Computed values

- HfZr2N3 (space group P-3m1, No. 164), (10-10)-oriented surface, thickness t = 11.1 Å: r²SCAN+SOC computed Eg 0.0 eV
- MgZnSe2 (space group P4/mmm, No. 123): AM05 computed Eg 0.0 eV
- PbMnCl2I2 (space group P2/m), sheet, 2 layers: r²SCAN computed Eg 2.9 eV
- Li6TeO6 (space group R-3, No. 148), (10-11)-oriented surface, thickness t = 15.0 Å: HSE06@PBE computed Eg 4.4 eV
- Co3Pd (space group Pmmm, No. 47), (110)-oriented surface, thickness t = 6.2 Å: PBEsol computed Eg 0.0 eV
- CdHgTe2 (space group R3m, No. 160), (11-20)-oriented surface, thickness t = 9.4 Å: r²SCAN computed Eg 1.3 eV
- Nb2C, (10-10)-oriented slab, ~8 Å thick, outermost Nb replaced by V: PBEsol computed Eg 0.0 eV
- TaSbO5 (space group Pm): BLYP (remark: doubtful) computed Eg 0.3 eV
- 4H-SiC: PBE+D3 computed Eg 2.2 eV [experiment: band gap = 3.3 eV (4H, indirect)]
- NbSiAs, (100)-oriented slab, ~10 Å thick, outermost As replaced by Ge: LDA computed Eg 0.0 eV
- Sb2S3 (space group Pnma, No. 62), nanosheet, 1L: HSE06@PBE computed Eg 1.8 eV [experiment: bulk Sb2S3 (orthorhombic, Pnma): band gap = 1.7 eV (300 K)]
- Mg2Zn (space group P-62m, No. 189), (10-10)-oriented surface, thickness t = 4.6 Å: PBE computed Eg 0.0 eV
- hexagonal Na3Sb, (0001)-oriented surface, thickness t = 9.5 Å: HSE06@PBE computed Eg 1.1 eV [experiment: bulk Na3Sb (α, P63/mmc): band gap = 1.1 eV]
- AgBa3N (space group P63/mmc): HSE06 computed Eg 0.0 eV
- R8 Si (space group R-3, No. 148): HSE06 computed Eg 0.3 eV [experiment: Si (cubic, Fd-3m): band gap = 1.12 eV (298 K)]
- GaSb, (110)-oriented surface, thickness t = 4.3 Å: LAK computed Eg 1.1 eV [experiment: bulk GaSb (sphalerite, F-43m): band gap = 0.72 eV (at Γ)]
- half-Heusler ZrPdSn: r²SCANh computed Eg 0.9 eV
- HfZrO4 (space group Pmmn, No. 59), (100)-oriented surface, thickness t = 5.4 Å: HSE06@PBE computed Eg 4.3 eV
- ferroelectric LiNbO3 (space group R3c): HSE06@PBE computed Eg 5.5 eV [experiment: optical gap = 3.8 eV (optical absorption)]
- PbGeSSe (space group Pmn21): MS2 computed Eg 0.4 eV
- hexagonal diamond (C), (0001)-oriented surface, 10.4-Å-thick slab passivated with hydrogen: HSE06@PBE computed Eg 3.1 eV [experiment: bulk C (diamond, Fd-3m): band gap = 5.33 eV (indirect)]
- Pd2Ni3 (space group Immm, No. 71), (001)-oriented surface, thickness t = 6.8 Å: PBE computed Eg 0.0 eV
- Mg2ZnPd (space group Fm-3m, No. 225): WC+SOC computed Eg 0.0 eV
- In3AlGa2Se4Te2, nanosheet: PBE0@PBE computed Eg 2.8 eV
- Al4AsP3 (space group P-43m, No. 215): HSEsol computed Eg 1.9 eV
- BN (space group P-6m2), sheet, 1 layer: non-SCC DFTB+LJ (tight binding) computed Eg 3.9 eV [experiment: BN (P-6m2): optical gap = 5.83 eV (film, 1 layer, UV-vis absorption)]
- NaLi2Cu3Cl6 (space group P31m, No. 157): HSE06 computed Eg 3.1 eV
- Al2PAs (space group R3m, No. 160): HSE06@PBE computed Eg 2.1 eV
- SiGeO4 (space group P-421m, No. 113): HSE06@PBE computed Eg 4.6 eV
- TeS2 (space group C2): HSE06@PBE computed Eg 1.5 eV
- CuSb4AlTe8 (space group C2/m, No. 12), nanosheet, layer count 2: LDA computed Eg 0.0 eV
- CoAuSi2 (space group Pmc21, No. 26), (110)-oriented surface, thickness t = 9.0 Å: LDA computed Eg 0.0 eV